Calculated properties

## tetragonal Al2BeSiN4 (space group I-42m, No. 121)
the RPA on the volume (on r²SCAN's orbitals) results
volume by the RPA: 9.49 Å³ per atom

## trigonal Bi2Au6Ca (space group P3m1, No. 156)
the RPA on the volume (on r²SCAN's orbitals) results
volume by the RPA: 21.05 Å³ per atom

## ThCr2Si2 (space group I4/mmm)
the RPA on the volume (on r²SCAN's orbitals) results
volume by the RPA: 17.54 Å³ per atom

## monoclinic RbBaSiO4H (space group P2_1, No. 4)
the RPA on the volume (on r²SCAN's orbitals) results
volume by the RPA: 15.75 Å³ per atom

## orthorhombic Ni2Th (space group Cmmm, No. 65)
the RPA on the volume (on r²SCAN's orbitals) results
volume by the RPA: 18.60 Å³ per atom
experimental value: Ni2Th (P6/mmm): volume = 17.34 Å³/atom (diffraction)

## alpha-AgSbS2 (space group C2/c)
the RPA on the volume (on r²SCAN's orbitals) results
volume by the RPA: 23.54 Å³ per atom
experimental value: volume = 23.17 Å³/atom (diffraction)

## trigonal SbTe (space group P-3m1, No. 164)
the RPA on the volume (on r²SCAN's orbitals) results
volume by the RPA: 32.00 Å³ per atom

## rhombohedral La4Ba3O9 (space group R3, No. 146)
the RPA on the volume (on r²SCAN's orbitals) results
volume by the RPA: 19.70 Å³ per atom

## MgAl2O4 spinel (space group Fd-3m)
the RPA on the volume (on r²SCAN's orbitals) results
volume by the RPA: 9.51 Å³ per atom
experimental value: volume = 9.45 Å³/atom (diffraction)

## CaCu5 (space group P6/mmm)
the RPA on the volume (on r²SCAN's orbitals) results
volume by the RPA: 15.08 Å³ per atom

## spinel In2MgS4
the RPA on the volume (on r²SCAN's orbitals) results
volume by the RPA: 22.10 Å³ per atom
experimental value: volume = 21.80 Å³/atom (diffraction)

## orthorhombic Ag3NaO2 (space group Ibam, No. 72)
the RPA on the volume (on PBEsol's orbitals) results
volume by the RPA: 16.01 Å³ per atom
experimental value: volume = 16.00 Å³/atom (diffraction)

## C15 Rh2Y
the RPA on the volume (on r²SCAN's orbitals) results
volume by the RPA: 17.65 Å³ per atom
experimental value: volume = 17.29 Å³/atom (diffraction)

## rhombohedral Sr3InB3O9 (space group R-3, No. 148)
the RPA on the volume (on r²SCAN's orbitals) results
volume by the RPA: 12.25 Å³ per atom

## scheelite WSrO4
the RPA on the volume (on r²SCAN's orbitals) results
volume by the RPA: 14.59 Å³ per atom

## rhombohedral TaLi7O6 (space group R3, No. 146)
the RPA on the volume (on r²SCAN's orbitals) results
volume by the RPA: 9.12 Å³ per atom